Computed values

With r2SCAN, we obtain for L12 Al$_{3}$Hf (Pm-3m) a Poisson's ratio (Hill average) of 0.238, a longitudinal speed of sound in a polycrystal of 5.744 km/s, a transverse speed of sound in a polycrystal of 3.367 km/s and an elastic Debye temperature of 434.6 K.

Calculations on TaInN$_{2}$O (C2/m) (under 12 GPa) with HSE06@PBE yield a calculated band gap of 1.9 eV.

Calculations on TaHf$_{4}$C$_{5}$ (R-3m) with PBEsol yield a volume of 12 Å³/atom.

Calculations on GaPt (P2$_{1}$3) with PBE yield a density of states within about 0.2 eV of the Fermi level of 0.232 states/eV per atom.

Calculations on rock-salt InN (Fm-3m) (-1.5% biaxial strain in the (001) plane) with PBEsol yield an energy relative to the unstrained cell of 5.884 meV/atom and a mean in-plane stress, positive in tension of -5.005 GPa.

With PBE, we obtain for ordered Sn$_{0.5}$Ge$_{0.5}$S (Cm) a bulk modulus of 35 GPa.

With PBEsol, we obtain for ordered Sn$_{0.5}$Si$_{2.5}$N$_{4}$ (R-3m) a lowest optical phonon at the zone centre (negative if imaginary) of 175.0 cm⁻¹, a mean electronic relative permittivity of 5.689, a long-wavelength refractive index (mean over directions) of 2.385 and a birefringence (extraordinary less ordinary index) of 0.070.

Calculations on Ga$_{3}$InSc$_{2}$N$_{6}$ (Pm) (under biaxial strain of -1% in the (001) plane) with PBEsol yield a volume of 10 Å³/atom.

With RPBE, we obtain for ReRu (Pm-3m) (remark: doubtful: it includes the strain energy of another functional's geometry) a formation energy of 0.6 eV/atom.

Calculations on SiGe (P63/mmc) with GFN1-xTB (tight binding) yield a volume of 19 Å³/atom.

With SCAN, we obtain for Ta$_{3}$Zr$_{2}$C$_{5}$ (R-3m) (remark: doubtful: it includes the strain energy of another functional's geometry) a formation energy of -0.8 eV/atom.

With PBEsol, we obtain for Co$_{8}$Ta$_{3}$Ti (P-4m2) (remark: doubtful) a magnetic moment of 0.2 μB/atom.

Calculations on AlGaO$_{3}$ (R32) (+1.5% equibiaxial strain in (0001), other strain components zero) with PBEsol yield a static dielectric constant of 14.

Measurements on MoO3 (Pnma) find a volume of 12.68 Å³/atom (293 K, diffraction). With LDA, we obtain for α-MoO$_{3}$ (Pnma) a volume of 12 Å³/atom.

As measured, SnSrO3 (orthorhombic, Pnma) has a density of 6.56 g/cm³ (powder, X-ray density). With PBE, we obtain for cubic SnSrO$_{3}$ a lattice constant a of 4.112 Å, a density of 6.074 g/cm³, a mean distance to the nearest neighbour of 2.226 Å, a shortest distance from Sn to its first shell of neighbours of 2.056 Å and a longest distance from Sn to its first shell of neighbours of 2.056 Å.

With r2SCAN, we obtain for Na3Sr2VO6 (Fddd) a magnetic moment of 0.0 μB/atom.

Measurements on TiMnO3 (R3c) at ambient pressure find an ordered moment of 3.9 μB (for Mn, 2 K, neutron diffraction). Calculations on TiMnO$_{3}$ (R3c) (under 2.5 GPa) with PBE yield a largest spin moment on one atom of 4.682 μB.

Calculations on Cu4ClI3 (Cm) with PBEsol yield a hole mass (harmonic mean over directions) of 0.465 m_e.

Calculations on AuPd (R-3m) (uniaxially strained by +2.4% along [1-100]) with r2SCAN yield a mean Fermi velocity of 5.180 10⁵ m/s.

When Ru (hcp, P63/mmc) is measured, the density is 12.1 g/cm³ (298 K). Calculations on Ru (Fm-3m) with PBEsol yield a density of 12.56 g/cm³, a mean distance to the nearest neighbour of 2.664 Å, a lattice constant a of 3.767 Å and a shortest distance from Ru to another atom of 2.664 Å.

With PBEsol, we obtain for Zn$_{5}$CdS$_{6}$ (R3m) (uniaxially strained by +1% along [0001]) an electron effective mass of 0.16 m_e.

Calculations on AlIn$_{2}$P$_{3}$ (Cc) with HSE03 yield a calculated smallest direct gap of 2.090 eV.

Calculations on TaMoS3Se (P3m1) (+2% biaxial strain in the (0001) plane) with PBE+D3(BJ) yield a strain normal to the (0001) plane of -0.591 %.

In experiments on Ni2Zr (Fd-3m), the volume is 13.84 Å³/atom (diffraction). Calculations on cubic Laves phase Ni$_{2}$Zr with MACE-MPA-0 (machine-learned potential) yield a volume of 14 Å³/atom.

With PBEsol, we obtain for Ba3RhMn2O9 (R3m) a magnetic moment of 0.1 μB/atom.

Calculations on Cu$_{2}$AgCd (P4/mmm) with PBE (remark: doubtful: it relaxed to a cell whose proportions differ from the given one's by over 8%) yield a volume of 15 Å³/atom.

Calculations on V$_{6}$CN$_{2}$ (P312) (same cell size and shape as Ta$_{6}$CN$_{2}$) with PBE yield a density of states within about 0.2 eV of the Fermi level of 0.776 states/eV per atom.

With PBEsol, we obtain for AlNO$_{4}$ (I-4) (remark: without LO-TO splitting) a highest zone-center phonon of 941 cm-1.

Calculations on ordered W$_{0.5}$Mo$_{0.5}$Se$_{0.5}$Te$_{1.5}$ (P3m1) (under biaxial strain of +0.5% in the (0001) plane) with GW (G₀W₀@PBEsol) yield a calculated band gap of 0.9 eV.

Calculations on Zn2SSe (P-4m2) with RPBE yield a calculated smallest direct gap of 1.647 eV.

Calculations on GaSc$_{5}$AlN$_{7}$ (Cm) with PET-OMat-S+D3(BJ) (machine-learned potential) yield a volume of 11 Å³/atom.

Calculations on ordered Hf$_{0.25}$Zr$_{0.75}$Se$_{2}$ (R-3m) with MACE-MPA-0 (machine-learned potential) yield a volume of 22 Å³/atom.